Calculated properties

compound	space group	case	theory	remark	result	experiment
Ca2V3O8	C2/m	double counting: following, kelvin: 600	PBEsol+DMFT at 600 K	-	magnetic ions' share of the states at the poorer edge of the gap by DMFT, taken as 0 if there is no gap or a wide band sets it 84 %	-
Ti4C3O	R-3m	-	phonons alone in r2SCAN, at 300 K	-	mean free path of electrons at 300 K in r2SCAN, with any correction for spin-orbit coupling 4.9 nm; phonon-limited resistivity at 300 K 38.49 μΩ cm	-
Y2CrSbO7	Imma	-	r2SCAN	the magnetic order is undecided	magnetic moment 0.27 μB/atom	Y2CrSbO7 (pyrochlore, Cr/Sb disordered, Fd-3m): saturation moment per atom = 0.2355 μB (powder, in a saturating field, SQUID magnetometry)
Na3Co3MnO8	R-3m	-	r2SCAN+U	-	volume 10.0 Å³/atom	-
HgIn4P4S	R3m	-	DD-r2SCANH with spin-orbit coupling	-	excess of the least direct gap over the band gap by DD-r2SCANH 0.00 eV	-
cobaltite (cobalt sulfarsenide)	-	(001) facet, spin-restricted	r2SCAN	may be polar	surface energy 1.22 J/m2	-
zinc-blende indium phosphide	-	-	HSE06	-	computed least direct gap 1.36 eV	band gap = 1.34 eV (zincblende, 300 K, direct)
defect chalcopyrite ZnGa2Te4	I-4	-	DD-r2SCANH with spin-orbit coupling	-	computed band gap 1.72 eV	band gap = 1.35 eV (defect chalcopyrite, 298 K, structure uncertain)
thortveitite-type calcium pyroarsenate	-	-	PBE0	-	computed least direct gap 6.52 eV; computed band gap with spin-orbit coupling 6.52 eV; density 3.57 g/cm³; energy above competing phases -17 meV/atom	-
Tb2MgGe3	Pnma	gap: HSE06	Meep, on r2SCAN	-	mask's difference in best focus between two pitches 10.8 nm; contrast of the mask's dense lines 92.3 %	-
Ca3Ti2O7	Cmc21	(100) surface	r2SCAN	-	surface energy 0.92 J/m2	-
Cu2GaAlSe4	I-4	-	AMSET without the carriers' screening of phonons (r2SCAN's bands fitted to HSE06's, with spin-orbit coupling)	-	mobility of holes at 900 K by AMSET 14 cm²/(V s); peak power factor with holes at 900 K by AMSET 26.7 μW/(cm K²); Seebeck coefficient with 10¹⁹ holes per cm³ at 900 K by AMSET 504 μV/K; peak figure of merit with holes at 900 K for an assumed lattice 1.17; mobility of holes at 900 K by AMSET along the second-best axis 13 cm²/(V s); rate at which polar phonons scatter holes in the pure crystal at 900 K 128.3 per ps	-
Y5In2O2 (011)	Imma	-	r2SCAN	-	surface energy 0.92 J/m2	-
Ge2AsTe4 (40-1)	C2/m	-	r2SCAN+rVV10	-	work function 4.74 eV	-
zinc-blende BePo	F-43m	-	r2SCAN+rVV10	-	volume 25.0 Å³/atom	-
SrSn3Te4	Pm-3m	-	r2SCAN+rVV10	-	density 5.96 g/cm³; cohesive energy 3.49 eV/atom	-
ordered TiSb0.5P0.5	P63/mmc	wavelength: 555, thickness: 200	PBEsol	-	yellowness b* -6; chroma C* 8; share of sunlight that a flat surface absorbs 47 %; transmittance of daylight through a film 200 nm thick 0.00 %; width of the hyperbolic range of photon energy 0.00 eV; contrast of the reflectance between polarisations at 555 nm 3 points	-
Au3InBi2 (010)	Cmcm	-	r2SCAN+rVV10	-	work function 4.21 eV	-
La2Ru2Si2C	C2/m	-	r2SCAN	-	volume 19.2 Å³/atom	-
Cs2GeTe3	C2/m	-	HSE06	-	computed band gap 1.46 eV	-
NaSr3SbO6	R-3c	element: O, hole: whole	r2SCAN, with a whole hole	-	first inflection of the O K edge with a whole hole 531.4 eV; first peak of the O K edge with a whole hole 532.1 eV; cross-section at the first peak of the O K edge with a whole hole 0.702 Mb; tallest peak of the O K edge with a whole hole 536.7 eV	-
Sc5SeS4	R-3m	-	PBEsol	-	logarithmic mean energy of the phonons that couple 18.1 meV; London penetration depth without defects 51 nm; coherence length without defects 85 nm; spread of the superconducting gap over the Fermi surface 49 %; product of λ and the phonons' mean square energy 313 meV²	-
Sr3Ni4In4	I-43m	-	Meep, on r2SCAN	-	wire-grid extinction ratio at 365 nm 20.5 dB; wire-grid transmittance at 365 nm 64 %	-
PdInSn2 (001)	P4/mmm	-	r2SCAN+rVV10	perhaps lowered by a distortion	surface energy 0.17 J/m2	-
spinel zinc gallate	-	-	HSE06	-	lattice thermal conductivity along a at 300 K by the Boltzmann equation in HSE06 23.29 W/(m K); lattice thermal conductivity along b at 300 K by the Boltzmann equation in HSE06 23.29 W/(m K); lattice thermal conductivity along c at 300 K by the Boltzmann equation in HSE06 23.29 W/(m K); free path beyond which half of the heat is carried at 300 K by the Boltzmann equation in HSE06 182.1 nm; mean lattice thermal conductivity with one isotope of each element at 300 K by the Boltzmann equation in HSE06 23.66 W/(m K); share of the heat-carrying phonons' scattering that is by four-phonon collisions at 300 K by the Boltzmann equation in HSE06 4.3 %	thermal conductivity = 22.9 W/(m K) (single crystal, 295 K, 2-omega method), thermal conductivity = 22.1 W/(m K) (spinel, single crystal, 298 K)
Ag2In	P42/mnm	-	r2SCAN	-	magnetic moment 0.00 μB/atom	-
Sc3InS6	R3	-	AMSET without the carriers' screening of phonons (r2SCAN's bands fitted to HSE06's, with spin-orbit coupling)	-	mobility of electrons at 600 K by AMSET 6 cm²/(V s); peak power factor with electrons at 600 K by AMSET 9.1 μW/(cm K²); Seebeck coefficient with 10¹⁹ electrons per cm³ at 600 K by AMSET -469 μV/K; peak figure of merit with electrons at 600 K for an assumed lattice 0.43; mobility of electrons at 600 K by AMSET along the second-best axis 7 cm²/(V s); rate at which polar phonons scatter electrons in the pure crystal at 600 K 281.5 per ps	-
osmium tetraphosphide (OsP4)	C2221	-	r2SCAN	-	bulk modulus 172 GPa	-
V5C2 (010)	P-1	-	r2SCAN	-	work function 3.55 eV	-
CsLa3Te4	P63/mmc	-	r2SCAN+rVV10	-	magnetic moment 0.00 μB/atom	-
InAlS3	P61	-	r2SCAN	-	bulk modulus 32 GPa	-
Sc2RhAl (311)	Fm-3m	-	r2SCAN	-	surface energy 1.47 J/m2	-